Sr2PbSnO6 in I4/m, at 6 GPa | DFT (PBE) | volume: 14 Å³/atom
Pb3Sn2ZnTe6 in P4mm | PET-MAD-S 1.6 (machine-learned potential) (remark: without LO-TO splitting) | highest zone-center phonon: 147 cm-1
BiSb3Se2Te4, sheet, +1.6% uniaxial strain in its plane, at right angles to a shortest lattice vector | DFT (PBE) | energy relative to the unstrained cell: 1.567 meV/atom | uniaxial stress, positive in tension: 0.979 N/m
ZnS in P63mc, +1.6% biaxial strain in the (0001) plane, other dimensions held | DFT (r2SCAN) | mean distance to the nearest neighbour: 2.349 Å | shortest distance from Zn to its first shell of neighbours: 2.348 Å | longest distance from Zn to its first shell of neighbours: 2.362 Å
GaAl2N2As in P3m1 | DFT (r2SCAN) (remark: doubtful) | density of states within about 0.2 eV of the Fermi level: 0.134 states/eV per atom
Au2In3Sb in R3m | DFT-LDA | calculated band gap: 0.0 eV
rhombohedral Sb2Se3 in R-3m | PBE+D3 | elastic constant C44: 21.31 GPa
K4ZnP2 in R-3m, +1.5% shear strain between [0001] and [1-100] | DFT (r2SCAN) (remark: doubtful) | hole mass (harmonic mean over directions): 2.699 m_e
CsGeI2Br in Pmmm | LDA (VWN) | calculated band gap: 1.6 eV
AgTiS2 in R3m | DFT (r2SCAN) | formation energy: -1.0 eV/atom
hexagonal ReB2 in P63/mmc, at 8 GPa | DFT-LDA | volume: 9 Å³/atom [expt.: ReB2 (P63/mmc) at ambient pressure: volume 9.08 Å³/atom (diffraction)]
InAlSb2 in P3m1, +2.4% biaxial strain in the (0001) plane, other dimensions held | DFT (PBEsol) | calculated band gap: 0.0 eV